Mg2Rh [Cmcm], (001) surface, 13.4 Å film by vdW-DF3-opt1 => electronic density of states near the Fermi level (within about 0.2 eV) 0.356 states/eV per atom
Hf5S7Se3, sheet by DFT-HSE06 => calculated maximum bandgap in the neighbourhood of the Fermi energy 1.769 eV, calculated energy of the lowest unoccupied state relative to the highest occupied state 1.769 eV
Sn3SeTe2 [P-3m1, no. 164], (11-20) face, 8.7 Å thick film by WC (remark: doubtful: it includes the strain energy of another functional's geometry) => surface energy γ 0.4 J/m^2
CoNi2Cu2Al5 [P4mm, no. 99] by r2SCAN+rVV10 => electronic density of states near the Fermi level (within about 0.2 eV) 0.288 states/eV per atom, largest on-site spin moment 0.855 μ_B
Zr6CuGa2 [P31m, no. 157], Cd at the Ga position (Cd_Ga), 1 of 12 replaced by PET-OMat-S (machine-learned potential) => substitutional energy 1.5 eV
Bi3Te2S [P-3m1, no. 164], B at the S position (B_S), 1 of 6 replaced by rVV10 (remark: doubtful) => substitutional energy 4.3 eV
pyrochlore lanthanum zirconate, Mn at the Zr position (Mn_Zr), 1 of 8 replaced by DFT-HSE06 => calculated maximum bandgap in the neighbourhood of the Fermi energy 3.726 eV, calculated energy of the lowest unoccupied state relative to the highest occupied state 3.726 eV, total spin magnetic moment of the cell 3 μ_B, largest on-site spin moment 2.867 μ_B
K3ScTa2O9 [P-3m1, no. 164], neutral O vacancy (V_O) (next to 2 Ta), 30-site supercell, all Δμ = 0 relative to the elemental phases by DFT-r2SCAN => energy of formation -0.4 eV
PbSnSSe [Cm, no. 8], As at the Se position (As_Se) (next to 2 Pb and 3 Sn), 1 of 6 replaced by DFT-HSE06 => calculated maximum bandgap in the neighbourhood of the Fermi energy 0.722 eV, calculated energy of the lowest unoccupied state relative to the highest occupied state 0.000 eV
PdPt3P2Te6 [C2/m, no. 12] by DFT-r2SCAN => mean atomic volume 24 Å3/atom
chalcopyrite magnesium germanium arsenide, Ta at the Ge position (Ta_Ge), 1 of 8 replaced by DFT-PBEsol => calculated maximum bandgap in the neighbourhood of the Fermi energy 0.612 eV, calculated energy of the lowest unoccupied state relative to the highest occupied state 0.000 eV
TaNbMo2Co10Al2 [Imm2, no. 44] by SevenNet-l3i5 (machine-learned potential) => mean atomic volume 12 Å3/atom
Cu2InGaSe2Te2 [C2, no. 5], As at the Te position (As_Te), doped with 25% arsenic by DFT-r2SCAN => unit cell dimension a 8.183 angstrom, cell length b 11.81 angstrom, unit-cell parameter c 5.837 angstrom, avg. dopant–NN distance (4 neighbors) 2.428 angstrom, ΔV_atom/V_atom -3.258 %
Zr2O [Pnnm, no. 58], (010) face, 8.5 Å thick film by DFT-r2SCAN => work function Φ 3.8 eV
Pd4AuIn [C2/m, no. 12], (010) face, 3.9 Å thick film by DFT-HSE06 => electronic density of states near the Fermi level (within about 0.2 eV) 0.380 states/eV per atom
monoclinic Ba2BiTaO6, Cr at the Bi position (Cr_Bi), 1 of 4 replaced by DFT-PBEsol => total spin magnetic moment of the cell 3 μ_B, largest on-site spin moment 2.463 μ_B
WRh4Pt4 [I4/mmm] by DFT-r2SCAN => unit cell dimension a 8.203 angstrom, unit-cell parameter c 3.906 angstrom, D_calc 17.38 g cm⁻³, mean NN distance 2.703 angstrom, minimum distance between any two atoms 2.686 angstrom
CdHg4Se2Te3 [I-4m2] by DFT-PBEsol => bulk modulus B 45 GPa
CaCoF4 [I41/a] by DFT-r2SCAN => formation energy per atom -3.2 eV/atom
HfTiFeIr [F-43m, no. 216], (110) face, 4.4 Å thick film by DFT-r2SCAN (remark: doubtful) => electronic density of states near the Fermi level (within about 0.2 eV) 0.863 states/eV per atom, spin polarization around the Fermi energy -34.26 %, largest on-site spin moment 2.078 μ_B
NbW2S3Se3 [P3m1, no. 156], neutral W vacancy (V_W) (site 2 of 2), simulation box of 36 atoms by MS-B86bl (remark: doubtful: the cells may differ in a second way, such as a distortion that only some of them made, so their differences needn't come from the stated change) => electronic density of states near the Fermi level (within about 0.4 eV) 0.449 states/eV per atom
LaRu2NiGa4 [R-3m, no. 166], (10-10) face, 3.6 Å thick film by DFT-r2SCAN => electronic density of states near the Fermi level (within about 0.2 eV) 0.448 states/eV per atom
niobium monoselenide [P-6m2, no. 187] by DFT-PBEsol => mean atomic volume 17 Å3/atom
ZrTi2InB [P2/m, no. 10], Nb at the Zr position (Nb_Zr), 1 of 6 replaced by DFT (LDA) (remark: doubtful: it includes the strain energy of another functional's geometry) => substitutional energy 0.5 eV
NaLaOsH6 [F-43m], Ba substituting for Na, 1 in 8 by DFT-r2SCAN (remark: doubtful: the moment doesn't fit the electron count, so bands are partly filled on this k-mesh) => total spin magnetic moment of the cell 0.777 μ_B, largest on-site spin moment 0.026 μ_B
rubidium hydrosulfide [Cmcm, no. 63], neutral Rb vacancy (V_Rb), simulation box of 24 atoms by DFT-r2SCAN => total spin magnetic moment of the cell 1 μ_B, largest on-site spin moment 0.086 μ_B
silver mercury iodide [P-42m, no. 111], Cd at the Hg position (Cd_Hg), doped with 16.7% cadmium by DD-r2SCANH => calculated maximum bandgap in the neighbourhood of the Fermi energy 2.893 eV, calculated energy of the lowest unoccupied state relative to the highest occupied state 2.893 eV; vs experiment: Ag2HgI4 (I-4): band gap = 2.45 eV (nanostructure, diffuse reflectance)
TaVCrCo [I4/mmm, no. 139] by PET-OMat-S (machine-learned potential) => formation energy per atom -0.1 eV/atom
ScAlInTe4 [Imma, no. 74] by BEEF-vdW (remark: doubtful: it includes the strain energy of another functional's geometry) => mixing energy relative to ScIn2Te4 and ScAl2Te4 in the Imma structure -0.322 meV atom⁻¹
Sc3Ni2In4 [P-6, no. 174], neutral Ni vacancy (V_Ni) (9-fold site), 27-site supercell, all Δμ = 0 relative to the elemental phases by DFT-PBEsol => energy of formation 1.6 eV
Ag2GeS3 [Cc, no. 9], (010) face, 18.1 Å thick film by DFT-PBEsol => valence band maximum below the vacuum level 5.6 eV
Ti2Pd2InBi [I-42d] by SevenNet-0+D3(BJ) (machine-learned potential) => c44 9.33 GPa, Poisson's ratio (Hill) 0.452, speed of sound (longitudinal, polycrystalline) 3.936 km s⁻¹, aggregate shear-wave velocity VS 1.162 km s⁻¹, Debye temperature from elastic constants 145.1 K